When Ni2GeSi in Pmn21 ((001) in-plane biaxial strain of +3%) is calculated with PET-MAD-S 1.6 (machine-learned potential), the atomic volume is 12.9 Å³ per atom.
When Li2TaNbO6 in R3 (+1.6% uniaxial strain parallel to [11-20]) is calculated with PBEsol, the atomic volume is 10.6 Å³ per atom.
When ZrTi3Se8 in P-4m2 is calculated with MACE-MPA-0 (machine-learned potential), the atomic volume is 24.7 Å³ per atom.
When Ba2SrTi3O9 in Pmm2 (+0.5% uniaxial strain parallel to [100]) is calculated with PBE, the atomic volume is 13.1 Å³ per atom.
We ran PBE on MgSn2SSe2 in P-3m1 and found that its atomic volume is 24.8 Å³ per atom.
We ran PBE+D3(BJ) on TaMoSe4 in P-6m2 and found that its atomic volume is 20.5 Å³ per atom.
We ran r²SCAN on ScLuO3 in R-3 and found that its atomic volume is 12.8 Å³ per atom.
When AgCu5Sn2 in Pm (+2.4% uniaxial strain along [001]) is calculated with PBE, the atomic volume is 15.6 Å³ per atom.
We ran PBE on La2PdCuSi4 in Amm2 and found that its atomic volume is 19.7 Å³ per atom.
We ran r²SCAN on tungsten(VI) oxide in P-421m (+1.5% uniaxial strain parallel to [110]) and found that its atomic volume is 14.0 Å³ per atom. As measured, unstrained WO3 (P21/c) has a volume of 13.22 Å³/atom (diffraction).
When lead in Fm-3m is calculated with EAM (force field), the atomic volume is 30.3 Å³ per atom. As measured, it has a volume of 30.33 Å³/atom (diffraction).
When fluorite-type cobalt disilicide (under 3 GPa pressure) is calculated with r²SCAN, the atomic volume is 12.3 Å³ per atom. When CoSi2 (Fm-3m) at ambient pressure is measured, the volume is 12.87 Å³/atom (diffraction).
We ran LDA on GeSiS4 in P-4m2 and found that its atomic volume is 20.4 Å³ per atom.
We ran PBEsol on ScVGaAs in Pmn21 (under 8 GPa pressure) and found that its atomic volume is 15.2 Å³ per atom.
When WFe in Cmmm ((001) in-plane biaxial strain of -3.6%) is calculated with EAM (force field), the atomic volume is 13.2 Å³ per atom.
We ran PBE on HfZr2VN4 in Pmm2 (spins alternating (100) planes) and found that its atomic volume is 11.4 Å³ per atom.